DFT results

With r2SCAN with independent particles and HSE06's gap, where absorption reaches 1 per μm, we obtain for MoNbAgO₆ (P1̄) a threshold energy hν for an absorption coefficient of 1 per micron of 2.83 eV.

With r2SCAN meta-GGA, we obtain for Ho2ZnTiO6 (P21/m) a ΔE_f of -3.32 eV per atom.

With r2SCAN+rVV10, we obtain for CuEr₃SiS₇ (P6₃) a total (electronic + ionic) dielectric constant of 14.8.

With r2SCAN meta-GGA, we obtain for PdRhLiGe (Pnma) a theoretical VBM–CBM gap of 0.00 eV.

Experimentally, Bi2Te3 (R-3m) has a volume of 33.95 Å³/atom (diffraction). With rev-vdW-DF2, we obtain for dibismuth tritelluride (R3m) a cell volume per atom of 35.1 Å^3/atom.

In experiments on AlPO4 (phase not stated), the optical gap is 8.1 eV. With HSE06 hybrid DFT, we obtain for aluminium orthophosphate (Cmmm) a theoretical VBM–CBM gap of 5.45 eV.

Experimentally, KCaI3 (Cmcm) has a density of 3.81 g/cm³. With r2SCAN+rVV10, we obtain for potassium calcium triiodide (Pnma) a ρ_calc of 3.88 g/cm^3, a signed distance to the hull of all other phases (positive above) of -6 meV/atom and an atomisation energy per atom of 3.29 eV per atom.

In experiments on AlF3 (R-3c), the refractive index is 1.38 (at 589 nm). Calculations on aluminium trifluoride (I4₁32) with r2SCAN, of the electrons alone, at long wavelengths yield a birefringence of 0.000 and an index of refraction (n) of 1.274.

With r2SCAN+rVV10, we obtain for SnK₂SiH₆ (Pm) a theoretical VBM–CBM gap of 2.17 eV.

Calculations on ScLiCs₂I₆ (P3̄m1) with the Bethe-Salpeter equation (on r2SCAN's bands) yield a first bright exciton's total oscillator strength of 0.23 per nm³, a singlet–triplet exchange splitting of the lowest exciton of 34.1 meV, an oscillator strength of the first bright exciton along its strongest polarization direction of 0.3 per nm³, a Bethe-Salpeter binding energy E_b of the first singlet exciton of 0.862 eV and an energy offset ΔE of the lowest optically bright exciton from the lowest singlet state of 171 meV.

With r2SCAN meta-GGA, we obtain for MgBi₂GeO₆ (R3) a theoretical VBM–CBM gap of 3.55 eV.

With r2SCAN meta-GGA, we obtain for NpSrN₃ (I4/mcm) (spin polarisation off) a ΔE_f of -1.15 eV per atom.